compound, symmetry, system, method, result, experiment
potassium lanthanum sulfide, R-3m, "uniaxial [1-100] strain of +3%, laterally clamped", DFT-r2SCAN, lowest optical phonon at the zone centre (negative if imaginary) 86.38 cm⁻¹; mean electronic relative permittivity 4.300; long-wavelength refractive index (mean over directions) 2.074, -
indium antimonide-I, -, -2% strain applied along the [110] axis, DFT-r2SCAN, volume 35 Å³/atom, unstrained InSb (F-43m): volume = 33.98 Å³/atom (diffraction)
LiSrCuF6, P312, +2.25% strain applied along the [1-100] axis, r2SCAN+D4, net moment 0.2 μB/atom, -
CuHg2InTeS3, P1, -, HISS+SOC, theoretical band gap 1.0 eV, -
Co4FeNi3, Im-3m, -, MEAM (force field), volume 11 Å³/atom, -
Cs2Al2As2S, C2/m, -, DFT (LDA), theoretical smallest direct gap 1.742 eV, -
Hf2NbMo3, R-3m, -, OFR2, volume 18 Å³/atom, -
zinc-blende ZnTe, -, +2.25% shear deformation between [110] and [001], PET-OMAD-S (machine-learned potential), mean lattice thermal conductivity at 300 K 23.13 W/(m K); mean lattice thermal conductivity at 300 K with a single isotope of each element 24.13 W/(m K), "unstrained ZnTe (cubic, F-43m): thermal conductivity = 0.18 W/(cm K) (300 K)"
Ta5NbN6, I4/mmm, -, DFT-PBEsol, theoretical band gap 0.0 eV, -
NbNiCd, F-43m, -, DFT-PBEsol, density of states within about 0.2 eV of the Fermi level 1.573 states/eV per atom; mean Fermi velocity 2.119 10⁵ m/s; elastic constant C11 206.4 GPa; elastic constant C12 111.5 GPa; elastic constant C44 -4.00 GPa; Drude plasma energy (mean over directions) 4.134 eV, -
TiSiO4, I-4, -, rigid-ion Morse (force field), bulk modulus 109 GPa, -
La2FeNiO6, R-3, -, mBEEF, energy of formation -2.6 eV/atom, -